Simulation summary

formula; symmetry; case; theory; result; measured
Pb2SrF6; I4/mmm, no. 139; -; GGA-PBE; formation energy per atom -2.74 eV per atom; -
PtNi3; C2/m; +1% uniaxial strain along [001]; GGA-PBEsol; calculated E_g 0.00 eV; -
MgAg2SiS4; Pmn21; -; GGA-PBE; "volumetric mass density 3.722 g cm⁻³; average nearest-neighbor distance 2.284 angstrom; unit-cell parameter a 7.652 angstrom; lattice parameter b 7.032 angstrom; cell parameter along the c axis 6.573 angstrom; average Ag-site bond length (4 nearest neighbors) 2.568 angstrom"; -
B1 yttrium nitride; -; -; PBE0; calculated minimum direct band gap 2.260 eV; smallest direct gap = 1.45 eV (powder, optical absorption edge)